Computed values

1. orthorhombic I (space group Cmce): PBE+D3 longitudinal sound speed 2.28 km s⁻¹, transverse speed of sound 1.37 km s⁻¹, TD 117 K [lab value: Debye temperature 105 K (calorimetric, at T about half the Debye temperature)]
2. cubic Fe4CaSb12 (space group #204): BLYP longitudinal sound speed 4.09 km s⁻¹, transverse speed of sound 2.45 km s⁻¹, TD 275 K
3. AlCr2C MAX phase (space group #194): GGA-PBE longitudinal sound speed 8.13 km s⁻¹, transverse speed of sound 4.97 km s⁻¹, TD 732 K [lab value: longitudinal speed of sound 7550 m/s (211 MAX phase), transverse speed of sound 4.45 km/s (polycrystal, ultrasonic speeds of sound), Debye temperature 673 K (polycrystal, calorimetric, low-temperature heat capacity)]
4. A15 AuNb3: vdW-DF2 longitudinal sound speed 4.56 km s⁻¹, transverse speed of sound 2.06 km s⁻¹, TD 247 K [lab value: Debye temperature 280 K (A15, calorimetric)]